Calculated properties

In experiments on HfB (phase not stated), the formation enthalpy is -47 kcal/mol (298 K). Calculations on hafnium monoboride (HfB) (space group Cmcm) with BEEF-vdW (remark: doubtful: it includes the strain energy of another functional's geometry) yield a heat of formation of -0.7 eV per atom. With TM, we obtain for Zr₄AsSeS₄ (space group Cm) (remark: doubtful: it includes the strain energy of another functional's geometry) a heat of formation of -1.5 eV per atom. With r2SCAN meta-GGA, we obtain for a 2D sheet of Ni₅GaSe₂ (space group I4/mmm) (1-layer-thick film) (remark: doubtful: it includes the strain energy of another functional's geometry) a heat of formation of -0.3 eV per atom. In the lab, Na2O2 (P-62m) shows a formation enthalpy of -510.9 kJ/mol, or -1.324 eV/atom (298 K). Calculations on NaO (space group P63/mmc) with MACE-MPA-0 (machine-learned potential) yield a heat of formation of -1.2 eV per atom. With vdW-DF3-opt1, we obtain for IrBiP (space group P2₁/c) (remark: doubtful: it includes the strain energy of another functional's geometry) a heat of formation of -0.4 eV per atom. With r2SCAN+rVV10, we obtain for Cu3ZnAl2 (space group Imma) (remark: doubtful: it includes the strain energy of another functional's geometry) a heat of formation of -0.2 eV per atom. With r2SCAN meta-GGA, we obtain for Ti₃Cu₂O (space group P4₁32) a heat of formation of -1.0 eV per atom. Calculations on AgBS₂ (space group R3c) with DFT-LDA (remark: doubtful: it includes the strain energy of another functional's geometry) yield a heat of formation of -0.3 eV per atom. Calculations on ScNb₂B₆ (space group P6/mmm) with PET-MAD-S 1.6 (machine-learned potential) yield a heat of formation of -0.9 eV per atom. Calculations on Os₂O₂BrCl₃ (space group C2) with RPA@r2SCAN yield a heat of formation of -0.7 eV per atom. With PET-OMat-S (machine-learned potential), we obtain for BeHg₃S₄ (space group I4̄2m) a heat of formation of -0.3 eV per atom. With DFT (PBEsol), we obtain for Cu2CdSiS4 (space group I-42m) a heat of formation of -0.6 eV per atom. Calculations on B19 MoRh with HSE06 hybrid DFT (remark: doubtful: it includes the strain energy of another functional's geometry) yield a heat of formation of -0.2 eV per atom. Calculations on BaTl₂W₂O₈ (space group R3̄m) with DFT-LDA (remark: doubtful: it includes the strain energy of another functional's geometry) yield a heat of formation of -2.4 eV per atom. With DFT-LDA, we obtain for YPd₅Sn (space group P4/mmm) (remark: doubtful: it includes the strain energy of another functional's geometry) a heat of formation of -0.7 eV per atom. With HSE06 hybrid DFT, we obtain for HfRhAs (space group Pnma) (remark: doubtful: it includes the strain energy of another functional's geometry) a heat of formation of -1.2 eV per atom. In the lab, USeO5 (P21/m) shows a formation enthalpy of -1520 kJ/mol, or -2.251 eV/atom (298.15 K, National Bureau of Standards evaluation of thermochemical measurements). With BEEF-vdW, we obtain for USeO₅ (space group P2₁/m) (remark: doubtful: it includes the strain energy of another functional's geometry) a heat of formation of -2.1 eV per atom. Calculations on ZrTaCo₃Ni (space group R3m) with RPA@PBEsol (remark: doubtful: it includes the strain energy of another functional's geometry) yield a heat of formation of -0.2 eV per atom. With rVV10, we obtain for Hf3TaS2Se6 (space group P2/m) a heat of formation of -1.2 eV per atom. With r2SCAN+SOC, we obtain for NbRu₃ (space group I4/mmm) (remark: doubtful: it includes the strain energy of another functional's geometry) a heat of formation of -0.1 eV per atom. With r2SCAN meta-GGA, we obtain for Pb₄SeTeS₂ (space group Cmmm) a heat of formation of -0.6 eV per atom. Calculations on Fe₇InC₂ (space group Fm3̄m) with DFT (PBEsol) yield a heat of formation of 0.1 eV per atom. With DFT (PBEsol), we obtain for MnAu₆CdAg (space group Cm) a heat of formation of -0.1 eV per atom. Calculations on NbSn2TeS3Se2 (space group Cm) with r2SCAN meta-GGA (remark: doubtful: it includes the strain energy of another functional's geometry) yield a heat of formation of -0.6 eV per atom. Calculations on RuPb₂ (space group I4/mcm) with r2SCAN+rVV10 yield a heat of formation of 0.2 eV per atom. Calculations on Fe₈InGaAl₆ (space group Fmmm) with PET-OMat-S (machine-learned potential) yield a heat of formation of -0.2 eV per atom. With TM, we obtain for Zr₇TiSi₄ (space group Amm2) (remark: doubtful: it includes the strain energy of another functional's geometry) a heat of formation of -0.9 eV per atom. With r2SCAN+rVV10+SOC, we obtain for Hf₂Rh₆C (space group Fm3̄m) (remark: doubtful: it includes the strain energy of another functional's geometry) a heat of formation of -0.8 eV per atom. With DFT (PBEsol), we obtain for Zr₃Pd₄Sb₄ (space group I4̄2m) a heat of formation of -0.8 eV per atom. Calculations on Cd₂Zn₄STe₄Se (space group Cm) with r2SCAN meta-GGA yield a heat of formation of -0.6 eV per atom. Calculations on GdFeO3-type lanthanum titanium trioxide with r2SCAN+D3(BJ)-ATM yield a heat of formation of -3.6 eV per atom. With PET-OMat-S (machine-learned potential), we obtain for Y₈Ir₆CuAu (space group I4/mmm) a heat of formation of -0.8 eV per atom.